Computed values

When ordered ZnS0.2Se0.4Te0.4 (No. 160) is calculated with r²SCAN, the volume is 24 A^3/atom. When LiZrRuBi (F-43m) is calculated with PET-OMAD-S (machine-learned potential), the volume is 17 A^3/atom. As measured, unstrained AlAs (F-43m) has a volume of 22.67 Å³/atom (diffraction). When B3 aluminum arsenide (+2% (111) biaxial strain) is calculated with r²SCAN, the volume is 24 A^3/atom. We ran PBEsol on MAX-phase Mo2GaC (+2% (0001) biaxial strain) and found that its volume is 13 A^3/atom. We ran SevenNet-l3i5 (machine-learned potential) on PtB2O4 (C2/c) and found that its volume is 9 A^3/atom. When SnO2 (P42/mnm) is measured, the volume is 11.97 Å³/atom (diffraction). We ran HSE06 on pyrite-type SnO2 (Pa-3) and found that its volume is 11 A^3/atom. When Rb2KInBr4 (P2/m) (+2% uniaxial strain along [001]) is calculated with PET-OMAD-S (machine-learned potential), the volume is 38 A^3/atom. We ran SevenNet-0 (machine-learned potential) on Li4OCl2 (No. 139) and found that its volume is 14 A^3/atom. We ran PBEsol on ordered Zn0.25Cd0.75S0.75Se0.25 (No. 156) (under an applied pressure of 1 GPa) and found that its volume is 24 A^3/atom. When Fe7Al2 (No. 164) (+1.2% (0001) biaxial strain) is calculated with EAM (force field), the volume is 13 A^3/atom. We ran SevenNet-l3i5 (machine-learned potential) on barium hexafluorostannate (No. 166) and found that its volume is 16 A^3/atom. We ran CHGNet 0.3.0 (machine-learned potential) on MgCd3S3Se (P3m1) (at 1 GPa) and found that its volume is 26 A^3/atom. When Zr3Co4Ge4 (No. 71) (-0.8% (001) biaxial strain) is calculated with PBEsol, the volume is 14 A^3/atom. We ran PBEsol on AgCuHgGeSe4 (No. 82) and found that its volume is 24 A^3/atom. We ran PBEsol on Ru2Al3 (No. 164) and found that its volume is 15 A^3/atom. Experiment gives unstrained Ga2S3 (Cc) a volume of 21.34 Å³/atom (294 K, diffraction). When gallium(III) sulfide (No. 44) (+1% (001) biaxial strain) is calculated with PBEsol, the volume is 21 A^3/atom. As measured, unstrained LiO (P63/mmc) has a volume of 8.47 Å³/atom (diffraction). We ran PBEsol on lithium peroxide (No. 12) (-3.6% uniaxial deformation along [010]) and found that its volume is 9 A^3/atom. When Li3AgBr4 (No. 121) is calculated with r²SCAN, the volume is 26 A^3/atom. When LiCa2AlO4 (I-42m) is calculated with r²SCAN, the volume is 14 A^3/atom. We ran PBEsol on ZrNbSe4 (No. 119) (-1.5% uniaxial deformation along [001]) and found that its volume is 22 A^3/atom. When LiNbOsSi (No. 216) is calculated with mBEEF, the volume is 13 A^3/atom. We ran HISS on TiRh2Al3 (P4/mmm) (-0.75% biaxial strain in the (001) plane) and found that its volume is 14 A^3/atom. When Mn2IrGe (No. 123) is calculated with PBEsol, the volume is 13 A^3/atom. In experiments on Lu2Si2O7 (C2/m) at ambient pressure, the volume is 12.51 Å³/atom (293 K, diffraction). When Lu2Si2O7 (C2/m) (at 4 GPa) is calculated with PET-OMat-S (machine-learned potential), the volume is 12 A^3/atom.